DFT results

Task: estimate the MS2 result for cubic FeMoV2 (F-43m).
Answer: DOS within ~0.2 eV of E_F 0.592 states/eV per atom, mean Fermi velocity ⟨v_F⟩ 2.471 10⁵ m/s and highest spin moment of any atom 0.546 μB

Q: What does DFT (LDA) give for rhombohedral ordered Al0.5In0.5S (R-3m)?
A: The DOS within ~0.2 eV of E_F is 0.096 states/eV per atom.

Q: What does DFT (LDA) give for tetragonal TiLaO (P4/nmm)?
A: The DOS within ~0.2 eV of E_F is 1.444 states/eV per atom and the highest spin moment of any atom is 0.000 μB.

Task: estimate the DFT (PBEsol) result for tetragonal Al4FeMn3 (P4/mmm) (+3% biaxial strain in the (110) plane).
Answer: DOS within ~0.2 eV of E_F 0.819 states/eV per atom, highest spin moment of any atom 2.191 μB, energy difference ΔE with respect to the unstrained lattice 18.13 meV/atom and ⟨σ_∥⟩ (tension positive) 6.964 GPa

Q: What does DFT (r2SCAN) give for tetragonal GaMnGe (P4/nmm) (-0.8% uniaxial strain along [100])?
A: The DOS within ~0.2 eV of E_F is 0.504 states/eV per atom, the spin polarization near the Fermi level is -21.46 %, the highest spin moment of any atom is 3.278 μB, the energy difference ΔE with respect to the unstrained lattice is 0.190 meV/atom and the axial stress under uniaxial loading (tensile positive) is -0.635 GPa.
Experiment gives unstrained GaMnGe (Cu2Sb type, P4/nmm) an ordered moment of 1.66 μB (for Mn, M(I) site).

Q: What does revTPSS give for hexagonal Ti2MgC (P63/mmc)?
A: The DOS within ~0.2 eV of E_F is 0.756 states/eV per atom.

Q: What does hybrid DFT (HSE06) give for orthorhombic InPdSb (Fmmm) (on the lattice of AgInSb)?
A: The DOS within ~0.2 eV of E_F is 0.425 states/eV per atom.

Q: What does DFT (PBEsol) give for orthorhombic GaTiSi (Cmcm) (+2.4% biaxial strain in the (001) plane, other dimensions held)?
A: The DOS within ~0.2 eV of E_F is 0.532 states/eV per atom, the energy difference ΔE with respect to the unstrained lattice is 14.24 meV/atom and the ⟨σ_∥⟩ (tension positive) is 6.061 GPa.

Task: estimate the rVV10 result for ZrTiTe4 (C2/m) (at 2 GPa).
Answer: DOS within ~0.2 eV of E_F 0.407 states/eV per atom

Task: estimate the vdW-DF-cx result for Mo.
Answer: DOS within ~0.2 eV of E_F 0.634 states/eV per atom, mean Fermi velocity ⟨v_F⟩ 7.894 10⁵ m/s, Drude ħω_p (rms average over x, y and z) 8.813 eV and orientationally averaged ρλ figure of merit 5.878 10⁻¹⁶ Ω m²
When it is measured, the plasma energy is 7.5 eV. When Mo (Im-3m) is measured, the product of resistivity and mean free path is 7.7 10⁻¹⁶ Ω m² (film, 295 K, by Fuchs' model, Fuchs-Sondheimer fit of resistivity against thickness).

Task: estimate the hybrid DFT (HSE06) result for orthorhombic PtMo2B2 (Immm) (on the lattice of Mo2CoB2).
Answer: DOS within ~0.2 eV of E_F 0.300 states/eV per atom

Q: What does WC give for cubic Cu4ScMg (F-43m) (+2% uniaxial strain along [111])?
A: The DOS within ~0.2 eV of E_F is 0.534 states/eV per atom.

Task: estimate the DFT (r2SCAN) result for hexagonal ZnAu (P-6m2) (on the lattice of AuAl).
Answer: DOS within ~0.2 eV of E_F 0.374 states/eV per atom

Task: estimate the DFT (PBEsol) result for Heusler HfPd2Sn (Fm-3m) (-0.8% biaxial strain in the (001) plane).
Answer: DOS within ~0.2 eV of E_F 0.402 states/eV per atom, mean Fermi velocity ⟨v_F⟩ 5.211 10⁵ m/s, energy difference ΔE with respect to the unstrained lattice -0.313 meV/atom and ⟨σ_∥⟩ (tension positive) 0.295 GPa

Q: What does DFT (PBEsol) give for tetragonal VTa5 (P4/mmm) (-1.5% uniaxial strain along [110])?
A: The DOS within ~0.2 eV of E_F is 1.427 states/eV per atom, the energy difference ΔE with respect to the unstrained lattice is 2.171 meV/atom and the axial stress under uniaxial loading (tensile positive) is -2.802 GPa.

Task: estimate the SCAN result for orthorhombic CuPdRuNb (Pmmm).
Answer: DOS within ~0.2 eV of E_F 0.236 states/eV per atom and mean Fermi velocity ⟨v_F⟩ 4.797 10⁵ m/s

Task: estimate the DFT (r2SCAN) result for orthorhombic GaInFeMn (Pmmm) (-3% biaxial strain in the (010) plane, other dimensions held).
Answer: DOS within ~0.2 eV of E_F 0.379 states/eV per atom, mean Fermi velocity ⟨v_F⟩ 6.270 10⁵ m/s, spin polarization near the Fermi level -6.27 %, highest spin moment of any atom 3.542 μB, energy difference ΔE with respect to the unstrained lattice 24.40 meV/atom and ⟨σ_∥⟩ (tension positive) -8.950 GPa

Q: What does rev-vdW-DF2 give for tetragonal GaCaN (P4/mmm)?
A: The DOS within ~0.2 eV of E_F is 0.312 states/eV per atom and the mean Fermi velocity ⟨v_F⟩ is 6.815 10⁵ m/s.

Q: What does DFT (PBEsol) give for tetragonal Ti3NbC2N2 (I4/mmm)?
A: The DOS within ~0.2 eV of E_F is 0.346 states/eV per atom, the modulus of rigidity (Hill average) is 212.0 GPa, the Hill-averaged Young's modulus is 513.9 GPa, the elastic constant C11 is 645.1 GPa, the elastic constant C12 is 121.5 GPa and the elastic constant C13 is 123.6 GPa.

Q: What does GAM give for tetragonal RuCoCaGe2 (I-4m2)?
A: The DOS within ~0.2 eV of E_F is 0.596 states/eV per atom.

Task: estimate the DFT (LDA) result for tetragonal AlNiTa4 (I422).
Answer: DOS within ~0.2 eV of E_F 0.940 states/eV per atom

Q: What does DFT (LDA) give for cubic Ga2Cd6N (Fm-3m)?
A: The DOS within ~0.2 eV of E_F is 0.351 states/eV per atom.

Task: estimate the r2SCAN+D3(BJ) result for In2Rh3S2 shandite.
Answer: DOS within ~0.2 eV of E_F 0.423 states/eV per atom

Q: What does hybrid DFT (HSE06) give for L12 Rh3V (-0.75% uniaxial strain along [111])?
A: The DOS within ~0.2 eV of E_F is 0.383 states/eV per atom, the mean Fermi velocity ⟨v_F⟩ is 6.525 10⁵ m/s, the energy difference ΔE with respect to the unstrained lattice is 1.262 meV/atom and the axial stress under uniaxial loading (tensile positive) is -4.120 GPa.

Q: What does TPSS give for rhombohedral C2GeSi2 (R-3m)?
A: The DOS within ~0.2 eV of E_F is 0.191 states/eV per atom.

Task: estimate the DFT (r2SCAN) result for trigonal Cu2YMgSi2 (P-3m1).
Answer: DOS within ~0.2 eV of E_F 0.345 states/eV per atom, Drude ħω_p (rms average over x, y and z) 4.973 eV, unscreened plasma energy in the basal plane 4.759 eV, unscreened plasma frequency along c 5.374 eV, orientationally averaged ρλ figure of merit 14.07 10⁻¹⁶ Ω m² and product of resistivity and electron mean free path in the ab plane 15.44 10⁻¹⁶ Ω m²

Task: estimate the DFT (r2SCAN) result for tetragonal NiFe2Mn (I4/mmm) (-1% biaxial strain in the (001) plane) (remark: doubtful: it relaxed to a cell whose proportions differ from the given one's by over 8%).
Answer: DOS within ~0.2 eV of E_F 0.713 states/eV per atom, mean Fermi velocity ⟨v_F⟩ 3.836 10⁵ m/s, spin polarization near the Fermi level -49.45 %, highest spin moment of any atom 3.517 μB, energy difference ΔE with respect to the unstrained lattice 1.951 meV/atom and ⟨σ_∥⟩ (tension positive) -2.521 GPa

Q: What does DFT (r2SCAN) give for rhombohedral ZnCuPdCa (R3m)?
A: The DOS within ~0.2 eV of E_F is 0.392 states/eV per atom, the mean Fermi velocity ⟨v_F⟩ is 8.005 10⁵ m/s, the Drude ħω_p (rms average over x, y and z) is 6.348 eV, the unscreened plasma energy in the basal plane is 7.053 eV, the unscreened plasma frequency along c is 4.627 eV and the orientationally averaged ρλ figure of merit is 11.18 10⁻¹⁶ Ω m².

Q: What does DFT (r2SCAN) give for rutile VO2 (P42/mnm) (at 5 GPa)?
A: The DOS within ~0.2 eV of E_F is 0.437 states/eV per atom, the spin polarization near the Fermi level is 100 % and the highest spin moment of any atom is 0.948 μB.

Task: estimate the DFT (PBEsol) result for γ-CuTi (+1.5% shear strain between [100] and [001]).
Answer: DOS within ~0.2 eV of E_F 0.602 states/eV per atom, mean Fermi velocity ⟨v_F⟩ 3.910 10⁵ m/s, energy difference ΔE with respect to the unstrained lattice 0.986 meV/atom and shear stress σ_s 1.482 GPa

Q: What does hybrid DFT (HSE06) give for TaCo2Ga (Fm-3m)?
A: The DOS within ~0.2 eV of E_F is 0.193 states/eV per atom, the spin polarization near the Fermi level is 29.64 % and the highest spin moment of any atom is 1.353 μB.

Task: estimate the LDA+U result for tetragonal NiCoTe2O2 (P4mm).
Answer: DOS within ~0.2 eV of E_F 0.711 states/eV per atom, spin polarization near the Fermi level -12.53 % and highest spin moment of any atom 2.202 μB